{"formula": "Bi1 Fe1 Ru2", "sg": "#225", "xc": "r²SCAN", "cell volume per atom [Å³/atom]": 15.8}
{"formula": "C5 Ge1 Si5 Sn1", "sg": "#8", "xc": "GGA-PBEsol", "cell volume per atom [Å³/atom]": 12.7}
{"formula": "Ni1 Pd1", "sg": "#12", "xc": "GGA-PBEsol", "cell volume per atom [Å³/atom]": 12.6}
{"formula": "Ge1 Sn3", "sg": "#12", "case": "-0.75% uniaxial strain along [100]", "xc": "SevenNet-0 (machine-learned potential)", "remark": "doubtful: it relaxed to a cell whose proportions differ from the given one's by over 8%", "cell volume per atom [Å³/atom]": 26.5}
{"formula": "Hf3 S8 Ti1", "sg": "#10", "case": "-0.75% biaxial strain in the (001) plane", "xc": "PBE+D3(BJ)", "cell volume per atom [Å³/atom]": 20.4}
{"formula": "rutile MgF2", "sg": "P42/mnm", "case": "at 5 GPa", "xc": "PET-MAD-S 1.6 (machine-learned potential)", "cell volume per atom [Å³/atom]": 10.3, "expt.": "MgF2 (P42/mnm) at ambient pressure: volume = 10.73 Å³/atom (diffraction)"}
{"formula": "diamond-cubic germanium", "xc": "MACE-MPA-0 (machine-learned potential)", "cell volume per atom [Å³/atom]": 23.4, "expt.": "volume = 22.64 Å³/atom (298 K, diffraction)"}
{"formula": "La2Hf2O7", "sg": "Cmc21", "xc": "GGA-PBEsol", "cell volume per atom [Å³/atom]": 14.3}
{"formula": "antipolar orthorhombic hafnium oxide", "xc": "MACE-MPA-0+D3(BJ) (machine-learned potential)", "cell volume per atom [Å³/atom]": 11.6, "expt.": "volume = 11.04 Å³/atom (diffraction)"}
{"formula": "RhCuAl4", "sg": "I422", "case": "-1% uniaxial strain along [110]", "xc": "MACE-MPA-0 (machine-learned potential)", "cell volume per atom [Å³/atom]": 15.2}
{"formula": "Al1 Mo6 Pt1", "sg": "#115", "case": "-1.5% uniaxial strain along [100]", "xc": "EAM (force field)", "cell volume per atom [Å³/atom]": 16.1}
{"formula": "thortveitite-type indium disilicate", "xc": "CHGNet 0.3.0 (machine-learned potential)", "cell volume per atom [Å³/atom]": 12.4, "expt.": "volume = 11.89 Å³/atom (300 K, diffraction)"}
{"formula": "B7 Ga1 N8", "sg": "#44", "xc": "GFN1-xTB (tight binding)", "cell volume per atom [Å³/atom]": 10.5}
{"formula": "Ge1 O8 Si3", "sg": "#47", "case": "-1.5% uniaxial strain along [001]", "xc": "CHGNet 0.3.0+D3(BJ) (machine-learned potential)", "cell volume per atom [Å³/atom]": 8.2}
{"formula": "TaNb3Si3Ge", "sg": "Pm", "case": "+2.4% uniaxial strain along [001]", "xc": "PET-MAD-S 1.6 (machine-learned potential)", "remark": "doubtful: it relaxed to a cell whose proportions differ from the given one's by over 8%", "cell volume per atom [Å³/atom]": 16.4}
{"formula": "Ge5 N8 Sn1", "sg": "#6", "xc": "PET-OMat-S (machine-learned potential)", "cell volume per atom [Å³/atom]": 13.4}
{"formula": "Cs2NaYCl6", "sg": "Fm-3m", "xc": "r²SCAN", "cell volume per atom [Å³/atom]": 30.8, "expt.": "volume = 30.97 Å³/atom (diffraction)"}
{"formula": "O7 Pb2 Sb2", "sg": "#227", "xc": "GGA-PBE", "cell volume per atom [Å³/atom]": 14.5, "expt.": "volume = 12.78 Å³/atom (diffraction)"}
{"formula": "Sn", "sg": "Ia-3", "xc": "PET-MAD-S 1.6 (machine-learned potential)", "cell volume per atom [Å³/atom]": 32.2, "expt.": "Sn (I41/amd): volume = 27.06 Å³/atom (298 K, diffraction)"}
{"formula": "Ge4 S2 Se1 Te1", "sg": "#8", "case": "+1.5% uniaxial strain along [001]", "xc": "RPBE", "remark": "doubtful: it relaxed to a cell whose proportions differ from the given one's by over 8%", "cell volume per atom [Å³/atom]": 25.7}
{"formula": "As4 C1 Mo1 W4", "sg": "#156", "xc": "PET-MAD-S 1.6 (machine-learned potential)", "cell volume per atom [Å³/atom]": 14.8}
{"formula": "Mo1 Te4 W1", "sg": "#187", "case": "+1.5% biaxial strain in the (0001) plane", "xc": "optB88-vdW", "cell volume per atom [Å³/atom]": 27.8}
{"formula": "10H-SiC", "sg": "P3m1", "case": "-1% uniaxial strain along [0001]", "xc": "SevenNet-0 (machine-learned potential)", "cell volume per atom [Å³/atom]": 10.4, "expt.": "unstrained SiC (P3m1): volume = 10.34 Å³/atom (diffraction)"}
{"formula": "Mg1 O2 Zn1", "sg": "#166", "xc": "GGA-PBEsol", "cell volume per atom [Å³/atom]": 9.5}